Calculated properties

| Formula | Space group | measured | Method | Atomic volume [Å³/atom] |
|---|---|---|---|---|
| Zr₁₁P₄S₂₄ | C2/m | - | r²SCAN+rVV10 | 22.4 |
| SrNb₂O₅ | P2/m | - | r2SCAN | 13.2 |
| CaAl₂S₄ | P2/c | - | r2SCAN | 20.3 |
| anti-NiAs-type RhB | - | - | r2SCAN | 10.1 |
| V₂SiO₄ | Fddd | - | r²SCAN+U | 10.9 |
| Cu(OH)Br | Pbca | - | r²SCAN+rVV10 | 14.0 |
| Ti₂GeWN₆ | P2₁/c | - | r2SCAN | 12.1 |
| Fe4SiCl12F4 | F-43m | - | r²SCAN+U+rVV10 | 23.4 |
| CoThCl6 | C2/c | - | r²SCAN+U | 25.9 |
| SiTeS₄ | C2/m | - | r²SCAN+rVV10 | 23.9 |
| Rh₂OS₂ | C2/c | - | r²SCAN+rVV10 | 14.1 |
| Ca3NbO5 | P21/c | - | r2SCAN | 13.1 |
| Fe₂Rh | I4/mmm | - | r2SCAN | 12.8 |
| GaTiSbO6 | P321 | - | r²SCAN+rVV10 | 10.3 |
| Nb8C | P-3m1 | - | r2SCAN | 17.0 |
| HfFe₂Co₂Al₈ | C2/m | - | r2SCAN | 13.8 |
| monoclinic CuF₂ | - | volume = 11.57 Å³/atom (diffraction) | r²SCAN+rVV10 | 11.3 |
| BaWCu2 | P-3m1 | - | r2SCAN | 23.8 |
| NiZrWN₄ | P2/c | - | r2SCAN | 12.2 |
| PdGeF₆ | Fm-3m | - | HSE06 | 15.6 |
| monoclinic ZrO₂ | - | volume = 11.73 Å³/atom (298 K, diffraction) | r2SCAN | 11.8 |
| Cr₂MnGe | I4/mmm | - | r2SCAN | 13.8 |
| TiNb₃S₆ | P6₃22 | - | r2SCAN | 18.2 |
| Zr₄TaB₂ | P2₁/m | - | r2SCAN | 17.0 |
| Nb₃In₆Si | P-6m2 | - | r2SCAN | 20.9 |
| monoclinic LuNiO₃ | - | volume = 10.31 Å³/atom (diffraction) | r²SCAN+U | 10.3 |
| Co3Sn7 | Im-3m | - | r2SCAN | 19.3 |
| ZnGeP2 | P-4m2 | ZnGeP2 (I-42d): volume = 20.05 Å³/atom (diffraction) | r2SCAN | 19.9 |
| BaBiSnF₇ | P2₁ | - | r2SCAN | 16.6 |
| Fe₃PS₆ | Cm | - | r²SCAN+rVV10 | 21.0 |
| Cu₃WSe₅ | P-3 | - | r²SCAN+rVV10 | 19.8 |
| Sn3Si | P-1 | - | r2SCAN | 31.4 |